DFT results

[SOGGA11] M-type LuTaO4 [C2/c] (remark: doubtful): conduction-band effective mass = 1.64 m_e
[DFT-PBEsol] hcp Ni: DOS within ~0.2 eV of E_F = 1.965 states/eV per atom, ⟨v_F⟩ = 2.201 10⁵ m/s, electron spin polarization in an energy window around E_F = -83.28 %, largest local spin magnetic moment μ_spin = 0.704 μ_B [experiment: Ni (Fm-3m): ordered moment = 0.62 μB (for Ni, neutron scattering)]